DFT results

r2SCAN predicts that Ta12SnRh3 [Fm-3] has a density of states N(E) averaged over approximately E_F ± 0.4 eV of 0.839 states/eV per atom.
LDA predicts that ZrTiTe4 [P2/m] (-2% uniaxial strain along [001]) (remark: doubtful) has a density of states N(E) averaged over approximately E_F ± 0.2 eV of 0.382 states/eV per atom.
r2SCAN gives Lu2Se3 (lutetium sesquiselenide) [R-3] a formation enthalpy of -2.1 eV/atom.
MACE-MPA-0 (machine-learned potential) predicts that hexagonal close-packed elemental tin has a mean atomic volume of 27 A^3/atom. As measured, Sn (I41/amd) has a volume of 27.06 Å³/atom (298 K, diffraction).
r2SCAN gives LuAu2 [P6/mmm] (uniaxial ε_[0001] = +3.6%, ε_⊥ = 0) an average nearest-neighbor distance ⟨d_NN⟩ of 2.853 Å, a shortest bond length from Au to its first coordination sphere of 2.689 Å and a distance from Au to its farthest first-shell neighbor of 2.689 Å.
rev-vdW-DF2 predicts that BiSF [Pnma] has a Hill-averaged shear modulus G_H of 33.43 GPa, a Young's modulus (Voigt–Reuss–Hill average) of 81.52 GPa, a Poisson's ratio (Voigt–Reuss–Hill average) of 0.219, a polycrystalline longitudinal sound velocity of 3.498 km s⁻¹ and a polycrystalline shear wave velocity of 2.098 km s⁻¹.
r2SCAN gives FeIn2 [Fddd] (in the unit cell of OsIn2) a total magnetic moment per atom of 0.8 μB/atom.
TPSS predicts that AgCdPS4 [I-4] (in the unit cell of NaCdPS4) has a computed minimum direct band gap of 2.258 eV.
N12 gives RuPd4NiSi3 [Amm2] a density of states N(E) averaged over approximately E_F ± 0.2 eV of 0.485 states/eV per atom.
PBEsol gives YNi4SnAl2 [R-3m] a bulk modulus B_0 of 105 GPa.
SevenNet-0 (machine-learned potential) predicts that Zr2Ta2C3 [C2/m] (at p = 1.5 GPa) has a mean atomic volume of 14 A^3/atom.
r²SCAN+D3(BJ) gives Ge2H8NO2P [P2_1/c] a formation enthalpy of -0.5 eV/atom.
LDA gives Sn3MgO4 [Amm2] a harmonic mean of the directional hole effective masses of 0.738 m0.
r²SCAN-L gives HfTiAsSb [P3m1] (ordered, space group P3m1, 38% unlike pairs) a density of states N(E) averaged over approximately E_F ± 0.4 eV of 0.523 states/eV per atom.
PBEsol predicts that YAlGaN3 [Imm2] has a harmonic mean of the directional hole effective masses of 0.440 m0.
vdW-DF-cx predicts that Ru2Mo2Si3Ge [P4mm] has a density of states N(E) averaged over approximately E_F ± 0.2 eV of 0.634 states/eV per atom.